Simulation summary

[PET-OMat-S (machine-learned potential)] rocksalt aluminium phosphide: V/N = 16.2 Å^3/atom
[revTPSS] D022 VNi3 in I4/mmm, No. 139: density of states within about 0.2 eV of the Fermi energy = 0.683 states/eV per atom, mean carrier speed at the Fermi energy = 2.679 10⁵ m/s
[PW91] ZrTaCSi in R3m: calculated band gap Eg = 0.00 eV
[PBE] Ho2Ni2Sn in P4/mbm, No. 127: cell parameter a = 7.334 Å, c = 3.633 Å; vs observed: a = 7.293 Å (X-ray diffraction)
[MACE-MPA-0 (machine-learned potential)] yttrium scandate (YScO3) in R3c, No. 161 (remark: without LO-TO splitting): highest optical phonon frequency at Γ = 606 cm-1
[PBE] CaZn5O6 in P-4m2, No. 115: V/N = 13.2 Å^3/atom
[PBEsol] NbTa in Cmmm: heat of formation = 0.00 eV atom⁻¹
[LDA] SnPbSeTe in P4/mmm, +1.5% uniaxial strain along [001]: V/N = 29.3 Å^3/atom
[PBEsol] YbGeP2 in P3m1, No. 156, pressure: 1 GPa: cell parameter a = 4.347 Å, c = 5.568 Å, density = 5.606 g cm⁻³, average nearest-neighbor distance = 2.492 Å, shortest P nearest-neighbour distance = 2.344 Å, maximum first-shell bond length around phosphorus = 2.840 Å
[PBE] Mo6GaAs in Pm-3, No. 200: density of states within about 0.2 eV of the Fermi energy = 0.469 states/eV per atom
[LDA] Cs2CaH2Cl2 in P4/mmm, No. 123: average electron effective mass = 1.15 m₀
[r2SCAN] ordered Sc0.5In0.5N in P4/mmm, No. 123: V/N = 12.0 Å^3/atom
[PET-OMat-S (machine-learned potential)] tungsten (W) in Im-3m, No. 229: aggregate compressional wave velocity VP = 5.053 km s⁻¹, aggregate shear-wave velocity VS = 2.740 km s⁻¹, Debye temperature from elastic constants = 360.0 K; vs observed: longitudinal speed of sound 5410 m/s (polycrystal, drawn), transverse speed of sound 2.89 km/s (ultrasonic), Debye temperature 400 K (bcc)
[revPBE] MgZnO2 in P3m1, +2% biaxial strain in the (0001) plane: V/N = 12.8 Å^3/atom
[PET-MAD-S 1.6 (machine-learned potential)] SrCd4La in F-43m: polycrystalline shear modulus in the Voigt-Reuss-Hill approximation = 31.61 GPa, Young's modulus E in the Hill approximation = 78.51 GPa, C11 = 96.85 GPa, C12 = 27.62 GPa, C44 = 29.75 GPa
[AM05] PbCdSeTe in R3m, No. 160: heat of formation = -0.39 eV atom⁻¹